Calculated properties

formula  symmetry  system  functional  result  measured
La2Zn4Al3Si  P-4m2  -  r2SCAN meta-GGA  average QTAIM atomic volume of La 22.9 Å^3; average QTAIM atomic volume of Zn 21.2 Å^3; average QTAIM atomic volume of Al 14.4 Å^3; average QTAIM atomic volume of Si 21.9 Å^3  -
CoNiPt2  Pmmm  -  r2SCAN meta-GGA  total magnetic moment per atom 0.94 μ_B/atom  -
Ba8SrAu5  C2/m  -  r2SCAN meta-GGA  density of states at the Fermi level with spin-orbit coupling 0.71 per eV per atom  -
KMo5O13  P21  -  r²SCAN+U shifted to the HSE06 gap  calculated optical absorption onset relative to E_g 0.21 eV; E_onset (direct absorption, α = 10/μm) 1.27 eV; direct-transition absorption coefficient α(589 nm) 18 per μm; photovoltaic efficiency limit of a 0.5 μm film from direct optical transitions 15.2 %  -
VCrFe14  Cmmm  -  r2SCAN meta-GGA  average QTAIM atomic volume of V 10.1 Å^3; average QTAIM atomic volume of Cr 11.2 Å^3; average QTAIM atomic volume of Fe 12.0 Å^3  -
wurtzite InAs  P63mc  -  GW (G₀W₀@HSE06)  calculated minimum direct band gap 0.59 eV; renormalisation factor Z at the valence-band maximum 0.75; QP renormalization factor Z_CBM 0.77; calculated band gap including spin-orbit coupling 0.49 eV; calculated smallest same-k valence-to-conduction gap with SOC 0.49 eV  InAs (wurtzite, P63mc): band gap = 0.44 eV (nanostructure, 300 K, polarized photocurrent spectroscopy), band gap = 0.48 eV (nanostructure, 10 K, polarized photocurrent spectroscopy)
OsSeS  P21/c  189Os Mössbauer spectrum  r2SCAN meta-GGA  osmium isomer shift δ_IS (rel. to Ir-189 source) 0.81 mm/s  -
IrCu4Zn3  Immm  -  r2SCAN meta-GGA  average QTAIM atomic volume of Ir 18.7 Å^3; average QTAIM atomic volume of Cu 12.0 Å^3; average QTAIM atomic volume of Zn 11.1 Å^3  -
K6OI2Cl2  C2/m  -  r²SCAN+rVV10 shifted to the HSE06 gap  refractive index in the long-wavelength limit 1.60; high-frequency relative permittivity 2.55; n(589 nm) 1.63; birefringence Δn at long wavelengths 0.005; birefringence value (Δn) at λ = 589 nm 0.007; ν_d 24  -
Ba2Sr6PdAu  Fm-3m  -  r2SCAN meta-GGA  shortest Sr–Pd bond length 3.06 Å; shortest Sr–Au bond length 3.14 Å; shortest Ba–Sr bond length 4.39 Å  -
Y12MgFe6  Im-3  -  r2SCAN meta-GGA  electronic density of states at the Fermi level N(E_F) 0.94 per eV per atom  -
NiTeSe2  P21  -  HSE06 hybrid DFT  calculated minimum direct band gap 1.61 eV; calculated band gap including spin-orbit coupling 1.27 eV; calculated smallest same-k valence-to-conduction gap with SOC 1.51 eV  -
YRhIrGe2  I-4m2  -  r2SCAN meta-GGA  yttrium 4d occupation number per atom 2.0; occupied Y 4d band center relative to the Fermi level -2.98 eV; rhodium 4d occupation number per atom 8.4; occupied Rh 4d band center relative to the Fermi level -3.24 eV; iridium 5d occupation number per atom 8.1; occupied Ir 5d band center relative to the Fermi level -3.47 eV  -
Hf4NbZn3  P4/mmm  -  r2SCAN meta-GGA  optical absorption per unit volume of a small spherical particle in water between 400 and 700 nm 13 μm²/μm³; optical absorption per unit volume of a small spherical particle in water between 700 and 1350 nm 5.4 μm²/μm³  -
Ca5In4Sb5  P4nc  -  r²SCAN+rVV10  electronic density of states at the Fermi level N(E_F) 0.60 per eV per atom  -
ScHfFeCo  F-43m  -  r2SCAN meta-GGA  largest spin magnetic moment in an atom-centered sphere 1.23 Bohr magnetons  -
Tl2YInI6  R3  -  r²SCAN+rVV10  average QTAIM atomic volume of Tl 35.0 Å^3; average QTAIM atomic volume of Y 16.0 Å^3; average QTAIM atomic volume of In 31.4 Å^3; average QTAIM atomic volume of I 52.4 Å^3  -
Rb2Mn2US6  C2/m  -  r²SCAN+rVV10  total magnetic moment per atom 0.91 μ_B/atom  -
ZnRuO4  P2/c  99Ru Mössbauer spectrum  r2SCAN meta-GGA  δ(Ru) relative to metallic Ru 0.26 mm/s; Ru Mössbauer quadrupole coupling constant e²qQ -0.75 mm/s; electric field gradient (EFG) V_zz at ruthenium nuclei -9.73 ×10²¹ V/m²; (V_xx − V_yy)/V_zz at the Ru site 0.08  -
Hf2Fe2RhIrAl2  P-4m2  -  r2SCAN meta-GGA  formation energy from the elements -0.69 eV/atom  -
LaAc2ThBi4  P2/m  -  r²SCAN+rVV10  mean atomic volume 37.4 Å³ per atom  -
C13H18N2O5  P21  -  r²SCAN+rVV10  mean atomic volume 8.4 Å³ per atom  -
Nb2VB6  P6/mmm  -  r2SCAN meta-GGA  worst-axis ρ_0λ 11.1 ×10⁻¹⁶ Ω m²  -
MnNi7  Fm-3m  -  r2SCAN meta-GGA  manganese 3d occupation number per atom 5.7; occupied Mn 3d band center relative to the Fermi level -2.73 eV; nickel 3d occupation number per atom 8.8; occupied Ni 3d band center relative to the Fermi level -2.29 eV  -